Simulation summary

| Crystal | Space group | System | Functional | Remark | Result | expt. |
|---|---|---|---|---|---|---|
| monoclinic Ta2LuYO8 | No. 5 | neutral lutetium self-interstitial, 24-atom supercell, referenced to the pure elements | DFT (r2SCAN) | - | defect formation enthalpy ΔHf 3.71 eV | - |
| orthorhombic platinum silicide (001) | No. 62 | 11.9 Å thin film | DFT (PBEsol) | - | surface energy γ 1.72 J/m^2 | - |
| trigonal MoTiS2Te2 | No. 156 | phosphorus at the sulfur position (next to 3 Mo), 1 out of 8 | MACE-MPA-0 (machine-learned potential) | doubtful: it includes the strain energy of another functional's geometry | substitution energy E_sub 1.08 eV | - |
| YScGeSiO7 | P1 | - | GW (G0W0 from PBEsol) | - | calculated bandgap energy 6.72 eV | - |
| orthorhombic WTi2Ge6 | No. 21 | - | DFT (PBEsol) | - | ΔEf -0.37 eV per atom | - |
| α-PbO2-type tin dioxide (100) | - | 7.2 Å thin film | MACE-MPA-0 (machine-learned potential) | - | surface energy γ 1.57 J/m^2 | - |
| δ′-niobium nitride | - | - | DFT (PBEsol) | - | density of states N(E) averaged over approximately EF ± 0.2 eV 0.206 states/eV per atom; Fermi velocity averaged over the Fermi surface 4.713 10⁵ m/s | - |
| monoclinic Zr2Se3S | No. 8 | free-standing 2D crystal, thickness of 2 layers | DFT-LDA | - | calculated bandgap energy 0.24 eV | - |
| Pt2Pd4GeSi2 | Amm2 | - | DFT (r2SCAN) | - | density of states N(E) averaged over approximately EF ± 0.2 eV 0.204 states/eV per atom | - |
| BaMg2Tl | Fm-3m | Hg substituting for Tl, 1 in 8 | SevenNet-l3i5 (machine-learned potential) | - | substitution energy E_sub -0.12 eV | - |
| monoclinic ZnCdS2 | No. 6 | neutral vacancy on the cadmium sublattice (site 3 of 3), 24-atom supercell, referenced to the pure elements | MACE-MPA-0 (machine-learned potential) | - | defect formation enthalpy ΔHf 3.05 eV | - |
| Al2CS | R3m | - | DFT-LDA | - | calculated Eg (direct) 1.781 eV | - |
| orthorhombic Ni2GeSi (100) | No. 31 | 10.2 Å thin film | vdW-DF-cx | doubtful: it includes the strain energy of another functional's geometry | surface energy γ 1.98 J/m^2 | - |
| BiBa3N | P63/mmc | - | SevenNet-0 (machine-learned potential) | - | ΔEf -0.85 eV per atom | - |
| monoclinic MoW2S6 | No. 8 | free-standing 2D crystal, thickness of 2 layers | PBE+D3(BJ) | doubtful | ionization energy 5.24 eV | - |
| cubic Al3Cu (111) | No. 221 | 9.1 Å thin film | DFT (PBEsol) | doubtful | density of states N(E) averaged over approximately EF ± 0.2 eV 0.391 states/eV per atom | - |
| ZrGeO4 | C2/m | (100) surface, 11.2 Å film | DFT (r2SCAN) | - | calculated Eg (direct) 4.437 eV | - |
| GaN (gallium nitride) | - | free-standing 2D crystal | DFT (PBE) | - | ionization energy 5.29 eV | - |
| fcc gold | - | substitutional gallium atom, dopant: Ga, 6.25% | PBE+D3(BJ) | doubtful: the k-mesh, or the interpolation on it, may be too coarse | density of states N(E) averaged over approximately EF ± 0.4 eV 0.295 states/eV per atom | - |
| rhombohedral AlNaSSe (11-20) | No. 160 | 5.4 Å thin film | DFT (PBE) | doubtful: it includes the strain energy of another functional's geometry | surface energy γ 0.42 J/m^2 | - |
| PtPdTe2S2 | - | free-standing 2D crystal | DFT (PBEsol) | - | ionization energy 5.00 eV | - |
| HfO2 | P42/nmc | - | GLLB-SC | - | calculated Eg (direct) 7.879 eV | HfO2 (monoclinic, P21/c): smallest direct gap = 5.61 eV (powder, 300 K, diffuse reflectance) |
| cubic PdPtSi | No. 216 | neutral vacancy on the silicon sublattice, supercell of 24 atoms | DFT (r2SCAN) | - | mean outward NN displacement Δr around the defect -0.026 angstrom; greatest distance moved by any host atom 0.080 angstrom | - |
| orthorhombic perovskite strontium zirconate (100) | No. 62 | 8.7 Å thin film | DFT (PBEsol) | - | EA 2.34 eV | - |